Hf5BN4 in I4/m, under 6 GPa pressure by LDA → D(E) averaged from about 0.2 eV below to about 0.2 eV above EF 0.254 states/eV per atom
ScInN2 in C2/m by r2SCAN → unit-cell parameter a 10.76 angstrom, cell parameter along the b axis 3.252 angstrom, unit cell dimension c 5.604 angstrom, calculated density 6.446 g/cm³, average nearest-neighbor distance ⟨dNN⟩ 2.270 angstrom, interaxial angle β in the conventional cell 99.36 deg
Hg4S2SeTe in P-4m2 by PET-MAD-S 1.6 (machine-learned potential) → wavenumber of the lowest-lying optical phonon at the Brillouin zone centre (negative if imaginary) 21.89 cm⁻¹
B2NP in P-4m2, under 4 GPa pressure by GFN1-xTB (tight binding) (remark: without LO-TO splitting) → maximum zone-center phonon frequency (no LO-TO splitting) 923 cm⁻¹
Sr3BSbO3 in P63/mmc by PET-OMat-S (machine-learned potential) → compression modulus 52 GPa
MgCd2Zn2Se5 in Imm2, in the MgCd2Zn2S5 lattice by r2SCAN → theoretical direct band gap 2.009 eV
AgZnSbO4 in I-4 by r2SCAN → E_form -1.10 eV per atom
PbGe8Si3 in P3m1 by optB88-vdW → theoretical band gap 0.00 eV
Ti2Rh2Co3Ni in Fmmm, under uniaxial strain of +2.4% in the [001] direction by HISS → atomic volume 12.0 Å³/atom
MgHfIrZn in F-43m, in the MgTiIrZn lattice by r2SCAN-L → D(E) averaged from about 0.2 eV below to about 0.2 eV above EF 0.512 states/eV per atom, average Fermi velocity 5.036 10⁵ m/s
AlTaO4 in C2/m by r2SCAN+rVV10 → atomic volume 11.7 Å³/atom; vs lab value: volume 11.73 Å³/atom (diffraction)
InSbTe3 in P21/m by PBEsol → E_form -0.15 eV per atom
Ti6AgAu in Pm-3 by PBEsol → longitudinal wave speed cL in a polycrystal 5.556 km/s, polycrystalline shear wave velocity 3.026 km/s, elastic Debye temperature θD 397.7 K
CuPdAs in P4/nmm by HISS (remark: without LO-TO splitting) → maximum zone-center phonon frequency (no LO-TO splitting) 200 cm⁻¹
LaCuSi in P63/mmc, -4.5% uniaxial strain along [11-20], other dimensions held by PBEsol → theoretical band gap 0.00 eV
titanium(II) selenide in P63/mmc by PBEsol+D3(BJ) → atomic volume 15.8 Å³/atom; vs lab value: volume 17.06 Å³/atom (diffraction)
manganese aluminum in Pm-3m by PBEsol (remark: without LO-TO splitting) → maximum zone-center phonon frequency (no LO-TO splitting) 347 cm⁻¹
La2YSc in Pmmm by MS0 (remark: doubtful: it relaxed to a cell whose proportions differ from the given one's by over 8%) → E_form 0.04 eV per atom
W4S5Se3 in P3m1, at 1.5 GPa by GFN1-xTB (tight binding) → wavenumber of the lowest-lying optical phonon at the Brillouin zone centre (negative if imaginary) 18.64 cm⁻¹
Cd2SrBr6 in P-62m by PBEsol (remark: doubtful: the cell is unstable against strain in DFT) → second-order elastic constant C11 -156.9 GPa, second-order elastic constant C12 242.6 GPa, second-order elastic constant C13 21.64 GPa, second-order elastic constant C33 38.05 GPa, second-order elastic constant C44 10.92 GPa
GdRhH6 in R-3m by SevenNet-0 (machine-learned potential) (remark: without LO-TO splitting) → maximum zone-center phonon frequency (no LO-TO splitting) 1720 cm⁻¹
strontium indium oxide in Pnma, biaxial ε∥ = +0.8%, (001) plane by r2SCAN → strain energy per atom 1.336 meV/atom, mean in-plane stress (negative in compression) 1.999 GPa
Ga3BAsBi3 in Cm by HSE06 → energy relative to the composition-weighted average of Ga4AsBi3 and B4AsBi3 in their I-42m forms 53.66 meV/atom
magnetite (Fe3O4) in Fd-3m, at 20 GPa by r2SCAN+rVV10 → D(E) averaged from about 0.4 eV below to about 0.4 eV above EF 0.409 states/eV per atom, electron spin polarization in an energy window around EF -96.48 %